| crystal | space group | case | functional | atomic volume [Å³/atom] | experiment |
|---|---|---|---|---|---|
| monoclinic MoS2Se6W3 | Pm | - | PBE+D3(BJ) | 19.3 | - |
| hexagonal BiSe4Ta | P-6m2 | - | PBE+D3(BJ) | 24.1 | - |
| trigonal F6Li2Zr | - | - | DFT (PBEsol) | 11.0 | volume = 11.09 Å³/atom (diffraction) |
| monoclinic IrNi5Pt2Si8 | Pm | - | PET-MAD-S 1.6 (machine-learned potential) | 13.0 | - |
| cubic Ba2O6SbTa | Fm-3m | - | DFT (LDA) | 14.8 | - |
| trigonal Mg3Sb2 | P-3m1 | - | AM05 | 25.9 | volume = 26.18 Å³/atom (diffraction) |
| orthorhombic C2VW | Pmm2 | -2.25% biaxial strain in the (100) plane | PET-MAD-S 1.6 (machine-learned potential) | 9.5 | - |
| orthorhombic AuGe3La2Si3 | Amm2 | at 1 GPa | DFT (PBE) | 21.9 | - |
| hexagonal C2SiW | P63mc | - | DFT (PBE) | 11.8 | - |
| tetragonal Ba2O6PbZr | P4/mmm | - | DFT (PBEsol) | 15.1 | - |
| Si5C3 | P-43m | - | Tersoff (force field) | 12.5 | - |
| 2H-GeSi | - | -2.4% uniaxial strain along [0001] | DFT (r2SCAN) | 20.9 | - |
| hexagonal MoP | - | -2.25% biaxial strain in the (0001) plane | DFT (PBE) | 14.1 | unstrained MoP (P-6m2): volume = 14.35 Å³/atom (diffraction) |
| K2NiF4-type O4Sr2Zr | - | at 4 GPa | MACE-MPA-0 (machine-learned potential) | 15.5 | - |
| orthorhombic CoW5 | Cmmm | - | DFT (PBEsol) | 15.0 | - |
| trigonal CrO8RbTe2 | P321 | - | PBE+U | 19.4 | - |